Calculated properties

According to r2SCAN, perovskite Ti₃AlC (-2.25% biaxial strain in the (001) plane) has a near-Fermi-level density of states (DOS, window half-width ≈ 0.2 eV) of 0.577 states/eV per atom, an isotropically averaged Drude plasma energy of 3.259 eV, an unscreened plasma energy in the basal plane of 3.090 eV, a Drude plasma energy ħω_p along the c axis of 3.574 eV, a direction-averaged resistivity scaling figure of merit (ρ0λ) of 15.27 10⁻¹⁶ Ω m² and a resistivity–mean free path product in the basal plane of 16.82 10⁻¹⁶ Ω m².

According to PBEsol, MgGeO2 [R-3m] has a C13 of 97.12 GPa, a C33 of 278.8 GPa, a C44 of 54.62 GPa, a VRH Poisson's ratio of 0.300, a vL (polycrystal) of 6.842 km s⁻¹ and a polycrystalline transverse sound velocity of 3.660 km s⁻¹.

At the PBE level, Sr₂NH [R3̄m] (+1.2% uniaxial strain along [11-20]) shows a computed minimum direct band gap of 1.840 eV.

According to PW91, WMoSi [F-43m] (on the lattice of WRuSi) has a near-Fermi-level density of states (DOS, window half-width ≈ 0.2 eV) of 0.696 states/eV per atom and a Fermi velocity averaged over the Fermi surface of 5.301 10⁵ m/s.

According to PET-OMAD-S (machine-learned potential), AlB2-type TaB₂ (remark: without LO-TO splitting) has a highest-frequency Γ mode without LO–TO splitting of 777 1/cm.

According to PBEsol, iridium nitride (Ir₂N) [Fm3̄m] has a crystal density of 17.72 g cm⁻³, a ⟨dNN⟩ of 2.297 angstrom, an a-axis lattice constant of 5.305 angstrom and a mean distance between the nitrogen site and the 8 closest atoms of 2.297 angstrom.

According to mBJ, wurtzite AlN [P63mc] (at 6 GPa) has a computed minimum direct band gap of 5.573 eV. When AlN (2H, P63mc) at ambient pressure is measured, the band gap is 6.2 eV (direct).

According to AM05, scandium gallium carbide (Sc₂GaC₂) [I4/mmm] has a heat of formation of -0.38 eV atom⁻¹.

At the PBEsol level, intermetallic LaCu₂ [P6/mmm] shows an a-axis lattice constant of 4.273 angstrom, a c-axis length of 3.750 angstrom, a crystal density of 7.449 g cm⁻³ and a ⟨dNN⟩ of 2.678 angstrom. Measurements on LaCu2 (P6/mmm) find a = 4.346, c = 3.807 Å (diffraction).

At the PBEsol level, gallium aluminum nitride (GaAlN₂) [Pmc2₁] shows a mean atomic volume of 10.9 Å³ per atom.

According to revPBE, tantalum hafnium carbide (Ta₃HfC₄) [P4/mmm] has a near-Fermi-level density of states (DOS, window half-width ≈ 0.2 eV) of 0.307 states/eV per atom.

At the PBEsol level, tetragonal PbTiO₃ (+0.8% biaxial strain in the (001) plane) (remark: doubtful) shows a c-axis length of 4.160 angstrom and a strain along the (001) plane normal of -2.314 %. In experiments on unstrained PbTiO3 (tetragonal perovskite, P4mm), a = 3.903, c = 4.154 Å (293 K).

At the PBEsol level, MgZnO2 [P3m1] (-1% biaxial strain in the (0001) plane) shows a mean atomic volume of 11.7 Å³ per atom.

According to LDA, rock-salt LaP has a mean atomic volume of 26.2 Å³ per atom. In experiments on it, the volume is 27.34 Å³/atom (diffraction).

At the PBEsol level, β-cristobalite SiO₂ [I4̄2d] (at 4 GPa) shows a volumetric strain of -14.66 %.

At the r2SCAN level, strontium cadmium silicide (SrCdSi) [P6̄m2] shows a direction-averaged resistivity scaling figure of merit (ρ0λ) of 32.27 10⁻¹⁶ Ω m², a resistivity–mean free path product in the basal plane of 28.79 10⁻¹⁶ Ω m², an out-of-plane (c-axis) ρλ product of 42.59 10⁻¹⁶ Ω m², a VRH Poisson's ratio of 0.231, a vL (polycrystal) of 4.354 km s⁻¹ and a polycrystalline transverse sound velocity of 2.576 km s⁻¹.